WC predicts that a neutral Pd-on-Se antisite in 1T-PdSe2 (P-3m1) (27-atom cell) has a density of states within about 0.4 eV of the Fermi level of 0.410 states/eV per atom. HSE06 gives a (10-10)-cut slab of Zr6CO2 (~15 Å thick, indexed on the ordered crystal's axes, outermost O replaced by Se) a density of states within about 0.2 eV of the Fermi level of 0.598 states/eV per atom. PBEsol predicts that Fe11Si5 (Pm-3m) has a density of states within about 0.4 eV of the Fermi level of 0.774 states/eV per atom, a spin polarisation near the Fermi level of 39.67 % and a largest spin moment on one atom of 2.562 μB. PBEsol predicts that a chlorine atom occupying an oxygen lattice site (Cl(O)) (site 4 of 4) in tetragonal Cs2V5O13 (I4mm) (substituted fraction x = 1/26) (remark: doubtful: the moment doesn't fit the electron count, so bands are partly filled on this k-mesh) has a net spin moment of the cell of 2.553 μB and a largest spin moment on one atom of 0.620 μB. r²SCAN+rVV10 predicts that a two-dimensional crystal of orthorhombic WMoSeTe3 (Pmn21) (1L) has a cleavage energy of 0.37 J/m². HSE06 gives Hg substituting for Zn (site 2 of 2) in ZnAs2 (P21/c) (1 in 16) a theoretical widest gap near the Fermi level of 0.884 eV and a theoretical gap between filled and empty levels of 0.884 eV. When undoped ZnAs2 (monoclinic, P21/c) is measured, the band gap is 1.05 eV (exciton optical spectroscopy). r2SCAN predicts that a bismuth atom occupying a silicon lattice site (BiSi) in triclinic Pd13Si2 (P-1) (substituted fraction x = 1/4) has a lattice constant a of 5.538 Å, a lattice constant b of 6.650 Å, a lattice constant c of 7.002 Å, a mean distance from the doped site to its 7 nearest neighbours of 2.744 Å and a change in volume per atom of 3.256 %. PBEsol predicts that the (010) surface of InGaAl3Sb5 (Imm2) (4.4 Å film) has an ionization potential of 4.94 eV. GW (G₀W₀@r²SCAN) gives tetragonal AgZn2AlTe4 (I-42m) a theoretical widest gap near the Fermi level of 2.040 eV and a theoretical gap between filled and empty levels of 2.040 eV. MGGAC gives a niobium atom occupying a zirconium lattice site (Nb(Zr)) in rhombohedral Zr2V3W (R-3m) (with 25% niobium) a density of states within about 0.4 eV of the Fermi level of 1.337 states/eV per atom. HSE06 predicts that a (001)-cut slab of TiTaSn (≈7 Å thick, Sn → Pb substitution at the outermost Sn sites) has a theoretical band gap of 0.00 eV. HSE06 predicts that tetragonal Ta2NbGa2 (P4/mbm) has a density of states within about 0.2 eV of the Fermi level of 0.258 states/eV per atom. LDA gives a rhodium atom occupying a tin lattice site (RhSn) in pyrite-type SnO2 (Pa-3) (substituted fraction x = 1/16) a net spin moment of the cell of 1 μB and a largest spin moment on one atom of 0.544 μB. r²SCAN+SOC gives monoclinic CaZn3Ge2(110) (C2/m) (7.8-Å-thick slab) a work function of 3.22 eV. PBEsol predicts that neutral interstitial hydrogen (H(i)) in tetragonal CaIrSn3 (I4mm) (25-atom simulation cell, with respect to the elemental phases) has a formation energy of -0.17 eV. PBEsol predicts that orthorhombic K2Li2SnTe4(110) (Fmm2) (17.3-Å-thick slab) has a surface energy of 0.24 J/m². HSEsol predicts that tetragonal HfNi2B2(100) (I4/mmm) (5.1-Å-thick slab) has a work function of 4.33 eV. r2SCAN predicts that cubic CuAuSn (F-43m) has a lattice constant a of 6.103 Å. HSE06 gives a gold atom occupying a platinum lattice site (AuPt) in cubic RhPtSi (F-43m) (substituted fraction x = 1/8) a substitution energy of 1.32 eV. HSE06 gives monoclinic Y8IrZn2(110) (C2/m) (14.5-Å-thick slab) a work function of 3.06 eV. r²SCAN+rVV10 gives the (110) surface of Ir5CuAl4 (P4/mmm) (8.4 Å film) a theoretical band gap of 0.00 eV. r2SCAN predicts that the (100) surface of Zr3Ga7 (C2/m) (15.0 Å film) has a mean distance to the nearest neighbour of 2.758 Å, a distance between the film's outermost nuclei of 13.79 Å and a shortest distance between two atoms of 2.697 Å. HSE06 gives a rhodium atom occupying a silicon lattice site (RhSi) in eulytine (Bi4Si3O12) (substituted fraction x = 1/6) a theoretical gap between filled and empty levels of 2.317 eV, a net spin moment of the cell of 1 μB and a largest spin moment on one atom of 0.594 μB. mBEEF predicts that a beryllium atom occupying a magnesium lattice site (BeMg) in cubic Mg2GeO4 (Fd-3m) (substituted fraction x = 1/8) (remark: doubtful: it includes the strain energy of another functional's geometry) has a substitution energy of 1.58 eV.